Compound & Symmetry & Method & Volume [Å³/atom] & experiment \\
\hline
C$_4$H$_7$N$_3$O$_5$S & #9 & r2SCAN+rVV10 & 9.2 & volume 9.59 Å³/atom (120 K, diffraction) \\
La3Co7Cu2 & R-3m & r2SCAN & 16.0 & - \\